First-principles data

- Cu4SbAs (space group No. 99), +1.5% isotropic strain within the (001) plane: PBE V/N 16 Å^3/atom
- Pb2Si3C3Sn2 (space group No. 160): PET-OMat-S (machine-learned potential) V/N 19 Å^3/atom
- rutile MgF2 (space group P42/mnm), -3.6% biaxial strain in the (001) plane: PBEsol lattice constant a 4.472 Å, cell length c 3.142 Å, ρ 3.293 g/cm3, mean distance to the closest neighbouring atom 1.926 Å, shortest Mg–neighbor distance in the first coordination shell 1.926 Å, longest Mg–X distance (X = first-shell neighbor) 1.999 Å [experiment: unstrained MgF2 (P42/mnm): a = 4.628 Å (X-ray diffraction); unstrained MgF2 (sellaite, P42/mnm): density = 3.18 g/cm³]
- NiCuSnBi (space group No. 25): WC density of states within about 0.2 eV of the Fermi energy 0.527 states/eV per atom
- Ag2CuSn (space group No. 31), pressure: 10 GPa: LDA density of states within about 0.2 eV of the Fermi energy 0.235 states/eV per atom
- Sn2S3Se (space group Imm2), +0.75% biaxial strain in the (001) plane: PBE+D3(BJ) V/N 24 Å^3/atom
- La2ScTiO6 (space group No. 123): MACE-MPA-0 (machine-learned potential) ΔHf -3.4 eV atom⁻¹
- CdS (space group No. 194): PET-MAD-S 1.6 (machine-learned potential) V/N 20 Å^3/atom [experiment: CdS (F-43m): volume = 24.81 Å³/atom (diffraction)]
- Cu3In2AlO6 (space group No. 12): PBEsol V/N 12 Å^3/atom
- ceria (CeO2) (space group No. 225): HSE06 calculated lowest direct bandgap 3.745 eV [experiment: smallest direct gap = 3.27 eV (cubic fluorite, powder, UV-vis absorption)]
- SnGe7 (space group No. 38), uniaxial [100] strain of +2%, laterally clamped: PET-OMAD-S (machine-learned potential) strain energy Es 3.223 meV/atom, uniaxial stress (tension positive) 2.059 GPa
- Zr3Nb3C2N4 (space group No. 99): PBE lattice constant a 3.198 Å, cell length c 13.65 Å, ρ 7.518 g/cm3, mean distance to the closest neighbouring atom 2.229 Å, shortest Zr–neighbor distance in the first coordination shell 2.249 Å, longest Zr–X distance (X = first-shell neighbor) 2.351 Å
- CoPt (space group No. 221): r2SCAN+rVV10 density of states within about 0.2 eV of the Fermi energy 0.774 states/eV per atom, ⟨vF⟩ 4.586 10⁵ m/s, spin polarization ratio near the Fermi energy -77.44 %, maximum site-projected spin moment 2.196 Bohr magnetons [experiment: CoPt (CuAuI type, P4/mmm): ordered moment = 1.6 μB (for Co, atomically ordered)]
- BaCaF2Cl2 (space group P4mm), -1.6% uniaxial strain along [001]: LDA softest optical mode frequency at q = 0 (negative if unstable) 102.8 1/cm, mean high-frequency relative permittivity 3.233, direction-averaged n(0) 1.798, double refraction (ne − no) -0.017
- MgAg2 (space group Cmcm): PET-OMAD-S (machine-learned potential) V/N 17 Å^3/atom
- MgZn3O4 (space group No. 156), -2% uniaxial deformation along [0001]: LDA calculated electronic band gap 1.2 eV [experiment: MgZn3O4 (alloy, P63mc): band gap = 3.83 eV (film, optical absorption)]
- LiBiO3 (space group No. 167): revPBE softest optical mode frequency at q = 0 (negative if unstable) -166.7 1/cm
- AgCrZrS4 (space group No. 10): PBEsol V/N 19 Å^3/atom
- CoPt2Ni (space group Cmmm), +1% biaxial strain in the (010) plane: PBE calculated electronic band gap 0.0 eV
- YSb2BN4 (space group No. 8), pressure: 6 GPa: r2SCAN+rVV10 electron effective mass m* 0.58 m₀
- Mn6GaSn (space group No. 187): r2SCAN (remark: doubtful: it includes the strain energy of another functional's geometry) ΔHf 0.2 eV atom⁻¹
- CdHg5Se6 (space group No. 6): PET-OMat-S (machine-learned potential) ΔHf -0.3 eV atom⁻¹
- MgAgAs-type HfNiSn, -1.5% uniaxial deformation along [111]: PBE V/N 19 Å^3/atom [experiment: unstrained HfNiSn (F-43m): volume = 18.76 Å³/atom (diffraction)]
- sibirskite (CaHBO3): PBE calculated lowest direct bandgap 4.958 eV